Simulation summary

| Compound | Space group | Method | Volume [Å³/atom] | experiment |
|---|---|---|---|---|
| cubic Ba3SiS5 | P-43m | r²SCAN+D3(BJ) | 31.1 | Ba3SiS5 (Pnma): volume 27.44 Å³/atom (diffraction) |
| monoclinic KCl2 | C2/m | DFT (r2SCAN) | 32.0 | - |
| NbPd3Zn2 | P4/mmm | DFT (r2SCAN) | 14.6 | - |
| rhombohedral PbSnO3 | R3c | DFT (PBEsol) | 13.6 | PbSnO3 (Fd-3m): volume 15.39 Å³/atom (diffraction) |
| Rb2PtTe2 | Immm | DFT (PBEsol) | 34.1 | - |
| orthorhombic ordered AgGaTe1.5Se0.5 | Fmm2 | AM05 | 29.5 | - |
| tetragonal BeHg3Te4 | I-42m | DFT (PBEsol) | 30.9 | - |
| Sr2MgSb2 | Cmc21 | DFT (PBEsol) | 33.0 | - |
| orthorhombic AuCu4Mg2Zn2 | Imm2 | SevenNet-l3i5 (machine-learned potential) | 14.5 | - |
| trigonal CsMnVCl6 | P312 | MACE-MPA-0 (machine-learned potential) | 32.5 | - |
| monoclinic Pb3Sn3S4Te2 | Cm | DFT (PBEsol) | 27.0 | - |
| orthorhombic Ir5Cu2 | Immm | DFT (PBEsol) | 13.4 | - |